Computed values

PBEsol gives a Si_Al center in AlPO₄ (space group No. 82) (under -1.5% of biaxial strain in the (001) plane, 20% Si) a lattice constant a of 4.961 Å, a lattice constant c of 7.433 Å, a mean distance from the doped site to its 4 nearest neighbours of 1.637 Å and a change in volume per atom of -0.335 %.
PBE gives CaMgCuS₃ (space group No. 189) a lattice constant a of 6.331 Å, a lattice constant c of 7.293 Å, a density of 2.940 g/cm³, a mean distance to the nearest neighbour of 2.403 Å and a mean distance from Cu to its 3 nearest neighbours of 2.231 Å.
r2SCAN gives an Al_Sn center (site 1 of 2) in SnSi₂Ge₃ (space group No. 156) (1 in 8) a lattice constant a of 4.021 Å, a lattice constant c of 20.10 Å, a mean distance from the doped site to its 4 nearest neighbours of 2.443 Å and a change in volume per atom of -1.044 %.
PBEsol predicts that a Mn_Nb center in L21 NbNi₂Al (1 in 8) has a lattice constant a of 5.905 Å, a mean distance from the doped site to its 8 nearest neighbours of 2.565 Å and a change in volume per atom of -0.980 %.
PBEsol gives MgGeN₂ (space group No. 166) a lattice constant a of 2.965 Å, a lattice constant c of 14.93 Å, a density of 5.476 g/cm³, a mean distance to the nearest neighbour of 2.080 Å and a shortest distance between two atoms of 2.041 Å. In the lab, MgGeN2 (Pna21) shows a density of 4.41 g/cm³ (X-ray density, X-ray powder diffraction).
PBE predicts that Heusler LiNi₂Sn has a lattice constant a of 6.009 Å, a density of 7.440 g/cm³, a mean distance to the nearest neighbour of 2.602 Å and a shortest distance between two atoms of 2.602 Å. Experiment gives it a = 5.963 Å (diffraction).
PBEsol gives NaOH (space group No. 57) a lattice constant a of 3.083 Å, a lattice constant b of 5.983 Å and a lattice constant c of 6.190 Å.
r2SCAN predicts that NiSi (space group No. 59) has a lattice constant a of 2.966 Å, a lattice constant b of 3.270 Å, a lattice constant c of 4.668 Å, a density of 6.368 g/cm³, a mean distance to the nearest neighbour of 2.334 Å and a shortest distance between two atoms of 2.334 Å. In the lab, NiSi (Pmmn) shows a = 3.021 Å (synchrotron powder XRD, on the paper's own axes). In the lab, NiSi (orthorhombic, Pnma) shows a density of 5.92 g/cm³ (theoretical density).